Sc3CoZn2 (space group P4/mmm) / AM05+SOC / calculated energy gap: 0.0 eV
tetragonal CaCu6As2 (space group P4/mmm, tetragonal), +2.25% [110]/[001] shear strain / GGA-PBEsol / calculated energy gap: 0.0 eV
hexagonal Ti4AlGeC2 (space group P-6m2, hexagonal) / PET-OMat-S (machine-learned potential) / E_f: -0.8 eV per atom
orthorhombic V3IrRh (space group Cmcm, orthorhombic) / r²SCAN / density ρ: 10.94 g/cm³ / mean distance to the closest neighbouring atom: 2.528 Å / a-axis length: 4.156 Å / b: 15.76 Å / c lattice constant: 4.153 Å
K2NiF4-type Sr2VO4, -0.75% equibiaxial strain in (001) / GGA-PBEsol / net magnetic moment μ: 0.1 μ_B/atom
trigonal LaPtSbO6 (space group P312, trigonal), -0.8% equibiaxial strain in (10-10) / HSE / calculated energy gap: 4.2 eV
triclinic Ta2P2SO (space group P-1, triclinic) / GGA-PBEsol / E_f: -1.1 eV per atom
rhombohedral Mo4ReS6Te4 (space group R3m, rhombohedral), under an applied pressure of 1 GPa / r2SCAN+D3(BJ) / mean density of states in a window of roughly ±0.4 eV centred on E_F: 0.268 states/eV per atom
cubic CrNi2Sn (space group Pm-3m, cubic) / GGA-PBEsol (remark: not the ground state) / mean density of states in a window of roughly ±0.4 eV centred on E_F: 0.812 states/eV per atom / degree of spin polarisation around E_F: 36.02 % / largest atomic spin magnetic moment: 2.386 μB
orthorhombic Mn3HgS4 (space group Pmm2, orthorhombic) / WC (remark: not the ground state) / net magnetic moment μ: 1.9 μ_B/atom
trigonal IrNi3Ag6Al2 (space group P3m1, trigonal) / PET-OMat-S (machine-learned potential) / elastic stiffness c11: 197.7 GPa / elastic stiffness c12: 113.9 GPa / elastic stiffness c13: 86.38 GPa / elastic stiffness c33: 102.9 GPa / elastic stiffness c44: 9.59 GPa
orthorhombic Pt3Au3NiSn (space group Amm2, orthorhombic), keeping the Pd3Pt3NiSn lattice / GGA-PBEsol / net magnetic moment μ: 0.0 μ_B/atom
Nb5RuGe2 (space group P-4m2) / optB88-vdW / mean density of states in a window of roughly ±0.2 eV centred on E_F: 0.478 states/eV per atom
hexagonal BaCaNH (space group P63mc, hexagonal), ε_[0001] = +1.2%, uniaxial / TASK (remark: doubtful) / hole effective mass (harmonic mean over directions): 2.018 m_e
tetragonal lithium selenogallate (space group P-4m2, tetragonal) / GGA-PBEsol / E_f: -0.9 eV per atom
cubic Cs2TlAlCl6 (space group Fm-3m, cubic), +1.5% equibiaxial strain in (111) / GGA-PBEsol / hole effective mass (harmonic mean over directions): 1.219 m_e / strain energy: 0.834 meV per atom / mean in-plane stress σ_∥ (positive = tensile): 0.342 GPa
cubic BaMgBiTaO6 (space group F-43m, cubic) / r²SCAN / electron effective mass: 0.30 m_e
monoclinic Cd2Hg3ZnS6 (space group Cm, monoclinic), under an applied pressure of 4 GPa / HSE / calculated energy gap: 1.4 eV
Sb2O3 (space group P63mc), at 12 GPa / MS-B86bl / hole effective mass (harmonic mean over directions): 0.705 m_e
cubic RbPbRhF6 (space group F-43m, cubic) / r²SCAN (remark: doubtful) / hole effective mass (harmonic mean over directions): 5.571 m_e
tetragonal CoAu7Si2 (space group I4/mmm, tetragonal), keeping the CoPt7Si2 lattice / r²SCAN (remark: doubtful: the run may have ended in a false, metastable or unconverged electronic or spin state) / mean density of states in a window of roughly ±0.2 eV centred on E_F: 0.629 states/eV per atom / degree of spin polarisation around E_F: -52.61 %
orthorhombic LaRuC2 (space group Cmcm, orthorhombic) / MACE-MPA-0 (machine-learned potential) / mean atomic volume: 15 Å^3/atom
TlF (space group Pbcm) / PET-MAD-S 1.6 (machine-learned potential) (remark: doubtful: it includes the strain energy of another functional's geometry) / E_f: -1.9 eV per atom; vs measured: formation enthalpy = -324.6 kJ/mol (298 K)
orthorhombic Zr2B3 (space group Cmcm, orthorhombic) / r²SCAN / mean atomic volume: 12 Å^3/atom
monoclinic C4H7BrINS2 (space group Cc, monoclinic), ε_[100] = -3%, uniaxial / HSE06+D3 / mean atomic volume: 15 Å^3/atom; vs measured: unstrained C4H7BrINS2 (Cc): volume = 14.56 Å³/atom (293 K, diffraction)
cubic Ca3GeO5 (space group P-43m, cubic), -1.5% (001) biaxial strain, out-of-plane dimension fixed / HSE / calculated minimum direct band gap: 4.258 eV / strain energy: 5.131 meV per atom / mean in-plane stress σ_∥ (positive = tensile): -3.516 GPa
monoclinic gold tribromide (space group P21/c, monoclinic), keeping the AuCl3 lattice / HSE06+D3(BJ) / electron effective mass: 0.71 m_e
Ba2RuFeO6 (space group P4/mmm), P4/mmm order with 33% unlike pairs / PBEsol+DMFT / calculated energy gap: 0.0 eV
sinoite (disilicon dinitride oxide), +1.2% [100]/[001] shear strain / GGA-PBEsol / calculated energy gap: 4.9 eV
monoclinic Ni4Mo3WSe16 (space group C2, monoclinic) / BEEF-vdW / calculated energy gap: 0.0 eV
hexagonal HfSn2 (space group P6422, hexagonal) / MACE-MPA-0 (machine-learned potential) / mean atomic volume: 23 Å^3/atom
Y3O2 (space group R-3m) / LDA (remark: doubtful: the average over energy may be far from the value at the Fermi level itself, and can even change the other way) / mean density of states in a window of roughly ±0.2 eV centred on E_F: 0.884 states/eV per atom